When Ga3BP4 (Cm) is calculated with r2SCAN, the Vickers hardness H_V from an empirical formula is 10.29 GPa, the polycrystalline P-wave velocity is 6.900 km s⁻¹, the S-wave velocity of the polycrystalline material is 4.137 km s⁻¹ and the Debye temperature (elastic) is 520.6 K. When D022 NbAl3 (I4/mmm) is calculated with r2SCAN, the a-axis length is 3.834 angstrom, the c-axis lattice parameter is 8.578 angstrom, the mass density is 4.579 g cm⁻³, the mean nearest-neighbour (NN) spacing is 2.711 angstrom, the smallest first-neighbour distance of niobium is 2.711 angstrom and the longest center-to-vertex distance in the Nb coordination polyhedron is 2.876 angstrom. Experimentally, it has a = 3.844, c = 8.605 Å (D022). Experimentally, NbAl3 (DO22, I4/mmm) has a density of 4.5 g/cm³ (approximate). When VTa2 (I4/mmm) is calculated with HSE06, the formation energy from the elements is 0.01 eV per atom. When PtTe₂ (platinum ditelluride) (P3̄m1, #164) is calculated with HSE12, the density of electronic states g(E) within roughly 0.4 eV on either side of the Fermi level is 0.283 states/eV per atom. When Mg₂ZrO₄ (Pbam, #55) is calculated with vdW-DF-cx, the hole effective mass (harmonic mean over directions) is 0.914 m_0. When cubic potassium tantalate is calculated with HSE06, the theoretical E_g^dir is 4.220 eV. In experiments on KTaO3 (Pm-3m), the smallest direct gap is 4.35 eV (single crystal, spectroscopic ellipsometry). We ran PBEsol on Si4C3Ge (P-43m) (at 3 GPa) (remark: metallic, and in good metals electrons carry most of the heat; the lattice part leaves out scattering by electrons, so may be too high) and found that its minimum optical phonon frequency ω_min at the Γ point (imaginary modes negative) is 195.8 cm^-1, its lattice thermal conductivity at room temperature, averaged over x, y and z is 73.72 W/m-K and its average lattice thermal conductivity of the isotopically pure crystal at room temperature is 86.72 W/m-K. When Ca₂Sc₂O₅ (C2/m, #12) is calculated with HSE06, the theoretical E_g^dir is 5.261 eV. We ran r2SCAN on α-Ti (P63/mmc) and found that its a-axis length is 2.936 angstrom, its c-axis lattice parameter is 4.639 angstrom, its mass density is 4.591 g cm⁻³, its mean nearest-neighbour (NN) spacing is 2.873 angstrom and its mean Ti–neighbor distance (12 nearest neighbors) is 2.904 angstrom. Experiment gives it a = 2.95, c = 4.684 Å (hcp, 298 K, average of several determinations) and a density of 4.5 g/cm³ (α, hexagonal). When Al2O3 (Pbcn) is calculated with r2SCAN, the mean atomic volume is 8.3 Å³/atom. In experiments on Al2O3 (R-3c), the volume is 8.49 Å³/atom (diffraction). We ran PET-OMat-S (machine-learned potential) on RbNaAg₂Se₂Te₄ (C2, #5) and found that its mean atomic volume is 33.1 Å³/atom. We ran rVV10 on In2Ga2S3Se (Cm) and found that its minimum optical phonon frequency ω_min at the Γ point (imaginary modes negative) is 50.87 cm^-1.